Calculated properties

With PBE+U, we obtain for F6FeMgNa (space group P-31c, no. 163) an enthalpy of formation of -3.12 eV atom⁻¹.

With rev-vdW-DF2, we obtain for BiSbTe3 (space group P3m1, no. 156) (at 0.5 GPa) an average volume per atom of 33.2 Å3/atom.

Calculations on B2 RuZr (space group Pm-3m, no. 221) with DFT (PBE) yield a density of states N(E) averaged over approximately EF ± 0.2 eV of 0.298 states/eV per atom and an average Fermi velocity of 6.364 10⁵ m/s.

Calculations on AsNb2P3Ta2 (space group Cm, no. 8) with DFT (PBEsol) yield a length of lattice vector a of 11.84 Å, a unit cell dimension b of 3.337 Å, a c-axis length of 6.709 Å, a density ρ of 9.348 g/cc, a mean NN distance of 2.524 Å and a conventional-cell β of 106.4 °.

With DFT (r2SCAN), we obtain for HfO4Ti (space group P-42_1m, no. 113) (-0.5% [100] uniaxial strain) a directionally averaged hole effective mass (harmonic mean) of 2.329 m_0.

Calculations on CoCs2I6Mn (space group P-3m1, no. 164) with PET-OMat-S (machine-learned potential) yield a minimum optical phonon frequency ω_min at the Γ point (imaginary modes negative) of 18.97 cm-1.

With DFT (PBEsol), we obtain for NbO10Ta3 (space group Pm, no. 6) (under biaxial strain of +4.5% in the (100) plane, other dimensions fixed) a mean NN distance of 1.981 Å, a shortest Nb nearest-neighbour distance of 1.929 Å and a d_max from Nb to its first coordination shell of 2.359 Å.

Calculations on CaCsH3 (space group Pm-3m, no. 221) with GW (G0W0@PBE) yield a calculated E_gap of 5.34 eV.

With DFT (r2SCAN), we obtain for AsIn6P5 (space group C222, no. 21) (biaxially strained by -0.8% in the (001) plane) a minimum optical phonon frequency ω_min at the Γ point (imaginary modes negative) of 59.98 cm-1.

With DFT (PBEsol), we obtain for BaHf2O6Sr (space group P4/mmm, no. 123) a B0 of 174 GPa.

Calculations on rutile GeO2 (space group P42/mnm) (started as rutile) with GW (G0W0@PBEsol) yield a calculated E_gap of 3.09 eV. When GeO2 (P42/mnm) is measured, the optical gap is 5.35 eV (rutile, direct-allowed transition).

Calculations on Cd3F8Sr (space group Pm-3m, no. 221) (at 8 GPa) with DFT (PBEsol) yield a length of lattice vector a of 5.366 Å, a density ρ of 6.200 g/cc, a mean NN distance of 2.310 Å, a shortest F nearest-neighbour distance of 2.303 Å, a d_max from F to its first coordination shell of 2.755 Å and a volume change of -6.616 %.

Calculations on β-O6P2Zn (+2% [100] uniaxial strain) with DFT (PBEsol) yield a length of lattice vector a of 7.833 Å, a unit cell dimension b of 7.631 Å, a c-axis length of 16.37 Å, a density ρ of 3.034 g/cc, a mean NN distance of 1.564 Å and a shortest O nearest-neighbour distance of 1.490 Å. When O6P2Zn (Cc) is measured, a = 7.635, b = 7.608, c = 16.335 Å (single crystal, 293 K, single-crystal X-ray diffraction, on the paper's own axes). When unstrained O6P2Zn (amorphous) is measured, the density is 2.88 g/cm³ (melt-quenched glass).

Calculations on In2PAs (space group P3m1) with GFN1-xTB (tight binding) yield a c44 of 15.02 GPa, a Hill-averaged Poisson ratio of 0.353, an empirical-model Hv of 2.976 GPa, an isotropic aggregate VP of 4.116 km/s, a transverse wave speed cT in a polycrystalline solid of 1.963 km/s and a Debye characteristic temperature from elastic data of 218.5 K.

With DFT (PBE), we obtain for Mg4MnPt (space group C222, no. 21) an average volume per atom of 19.5 Å3/atom.

With DFT (PBEsol), we obtain for Sc4N3F3 (space group C2) (+2% uniaxial strain along [100]) a calculated smallest valence-to-conduction band gap at the same k-point of 1.989 eV.

Calculations on Al3In2NP4 (space group R3m, no. 160) (at 6 GPa) with DFT (PBEsol) yield a length of lattice vector a of 3.746 Å, a c-axis length of 46.77 Å, a density ρ of 3.931 g/cc, a mean NN distance of 2.239 Å, a shortest Al nearest-neighbour distance of 1.865 Å and a d_max from Al to its first coordination shell of 2.314 Å.

With DFT (PBEsol), we obtain for MoO12Re2Se (space group P4mm, no. 99) (remark: without LO-TO splitting) a highest-frequency Γ mode without LO–TO splitting of 1022 cm-1.

With DFT (r2SCAN), we obtain for PbTiO2S (space group P4mm) a directionally averaged hole effective mass (harmonic mean) of 0.517 m_0.

With PET-OMat-S (machine-learned potential), we obtain for CMo2N2Nb (space group P-6m2, no. 187) (biaxially strained by -1% in the (11-20) plane) an average volume per atom of 10.4 Å3/atom.

Calculations on CdSSeZn (space group Pmm2, no. 25) (+0.8% [001] uniaxial strain) with DFT (PBE) yield a minimum optical phonon frequency ω_min at the Γ point (imaginary modes negative) of 60.37 cm-1.

With DFT (PBE), we obtain for GaAlN2 (space group P3m1) a calculated E_gap of 2.85 eV.

With RPBE, we obtain for BaO3Sr2 (space group P-3m1, no. 164) (remark: doubtful) a directionally averaged hole effective mass (harmonic mean) of 1.164 m_0.

With DFT (PBEsol), we obtain for 27R-CSi (biaxially strained by +0.5% in the (0001) plane) an ε⊥ (normal to the (0001) plane) of -0.104 %.

With SevenNet-l3i5+D3(BJ) (machine-learned potential), we obtain for LaO3Y (space group P3m1, no. 156) (biaxially strained by -1% in the (10-10) plane) an average volume per atom of 14.9 Å3/atom.

With CHGNet 0.3.0 (machine-learned potential), we obtain for BaCdO3Sr (space group Imm2, no. 44) an average volume per atom of 18.2 Å3/atom.

With DFT (PBEsol), we obtain for Hf2ZrSi3N8 (space group P1) an average volume per atom of 11.6 Å3/atom.

With DFT (PBE), we obtain for ZrSi5N8 (space group Pm) (-1.5% biaxial strain in the (010) plane) an average volume per atom of 11.4 Å3/atom.

With DFT (PBE), we obtain for GeHfO8SnZr (space group I-4, no. 82) an average volume per atom of 11.3 Å3/atom.

Calculations on SnGeTe2 (space group Pmn21) with rev-vdW-DF2 yield a density ρ of 6.184 g/cc, a mean NN distance of 2.887 Å, a length of lattice vector a of 4.316 Å, a unit cell dimension b of 11.95 Å, a c-axis length of 4.649 Å and a ⟨d⟩ from the Te site to its 3 NNs of 2.914 Å.

Calculations on Ba3Ti2SnO9 (space group Cmmm) (-2.4% uniaxial strain along [100]) with DFT (r2SCAN) yield an E(ε) − E(0) of 7.014 meV/atom and an applied uniaxial stress (σ > 0 for tension) of -7.176 GPa.

With DFT (PBE), we obtain for AgCuSn2 (space group P-6m2, no. 187) a minimum optical phonon frequency ω_min at the Γ point (imaginary modes negative) of 53.41 cm-1.